DFT results

PET-OMat-S (machine-learned potential) run on tetragonal AgHg2BSe4 [I-4, #82] (remark: without LO-TO splitting) finished: ω_max(Γ) = 510 cm-1
r²SCAN+D3(BJ) run on rhombohedral Cu2GeCl6 [R-3, #148], in the Cu2SnCl6 lattice (remark: without LO-TO splitting) finished: ω_max(Γ) = 281 cm-1
PBEsol run on rhombohedral ordered In0.2Ga0.8P0.4As0.6 [R3m, #160] (remark: without LO-TO splitting) finished: ω_max(Γ) = 366 cm-1
PET-MAD-S 1.6 (machine-learned potential) run on Cd3Zn2STe4 [Cm] (remark: without LO-TO splitting) finished: ω_max(Γ) = 282 cm-1
PET-OMAD-S (machine-learned potential) run on Ga3Al2N4P [R3m] (remark: without LO-TO splitting) finished: ω_max(Γ) = 739 cm-1
MACE-MPA-0 (machine-learned potential) run on tetragonal RhGa2In [I-4m2, #119] (remark: without LO-TO splitting) finished: ω_max(Γ) = 166 cm-1
PBEsol run on YScPt [P4/nmm] (remark: without LO-TO splitting) finished: ω_max(Γ) = 259 cm-1
r2SCAN run on orthorhombic MgHfAg4 [Cmmm, #65], pressure: 6 GPa (remark: without LO-TO splitting) finished: ω_max(Γ) = 253 cm-1
r2SCAN run on MoSnO4 [P213], +3% biaxial strain in the (001) plane, other dimensions held (remark: without LO-TO splitting) finished: ω_max(Γ) = 936 cm-1 [experimental value: MoSnO4 (P213): highest zone-centre phonon = 911 cm⁻¹ (nanostructure, Raman)]
HSE06 run on rhombohedral Zr3O [R-3c, #167] (remark: without LO-TO splitting) finished: ω_max(Γ) = 446 cm-1
PET-OMat-S (machine-learned potential) run on tetragonal ordered Hg0.125Cd0.125Zn0.75Se [P-42m, #111] (remark: without LO-TO splitting) finished: ω_max(Γ) = 216 cm-1
rVV10 run on monoclinic Zr3S3SeTe2 [Cm, #8], biaxial ε_∥ = -3%, (001) plane (remark: without LO-TO splitting) finished: ω_max(Γ) = 334 cm-1
r2SCAN run on monoclinic NaLa2RuO6 [C2/m, #12] (remark: not the ground state; without LO-TO splitting) finished: ω_max(Γ) = 701 cm-1
LDA run on cubic Mg2Si, +2.4% [001] uniaxial strain (remark: without LO-TO splitting) finished: ω_max(Γ) = 284 cm-1 [experimental value: unstrained Mg2Si (Fm-3m): highest zone-centre phonon = 266.9 cm⁻¹ (300 K, infrared-active TO mode)]
r2SCAN run on PdNiAuIn [Pmmm], -2% biaxial strain in the (001) plane (remark: without LO-TO splitting) finished: ω_max(Γ) = 209 cm-1
PBEsol run on rhombohedral ordered Cd0.8Hg0.2S0.8Se0.2 [R3m, #160] (remark: without LO-TO splitting) finished: ω_max(Γ) = 291 cm-1
PBEsol run on cubic NaLiAgAs [F-43m, #216] (remark: without LO-TO splitting) finished: ω_max(Γ) = 272 cm-1
PET-MAD-S 1.6 (machine-learned potential) run on rhombohedral Pb2CdSn2S5 [R-3m, #166], biaxial ε_∥ = -1.5%, (0001) plane (remark: without LO-TO splitting) finished: ω_max(Γ) = 259 cm-1
PBEsol run on rhombohedral Cs3AuC4N4 [R3c, #161] (remark: without LO-TO splitting) finished: ω_max(Γ) = 2090 cm-1
MACE-MPA-0 (machine-learned potential) run on V3N [P6322], on the lattice of Co3N (remark: without LO-TO splitting) finished: ω_max(Γ) = 802 cm-1
PBEsol run on orthorhombic ordered Nb0.5Ta1.5Si [Fmm2, #42] (remark: without LO-TO splitting) finished: ω_max(Γ) = 435 cm-1
PBEsol run on chalcostibite CuSbS2, +1.2% [100] uniaxial strain (remark: without LO-TO splitting) finished: ω_max(Γ) = 341 cm-1 [experimental value: CuSbS2 (chalcostibite, Pnma): highest zone-centre phonon = 335 cm⁻¹ (film, Raman)]
r2SCAN run on monoclinic ordered In0.5Ga0.5P0.25Sb0.75 [Cm, #8] (remark: without LO-TO splitting) finished: ω_max(Γ) = 329 cm-1
PBEsol+D3(BJ) run on Cd3ZnS2Te2 [R3m] (remark: without LO-TO splitting) finished: ω_max(Γ) = 338 cm-1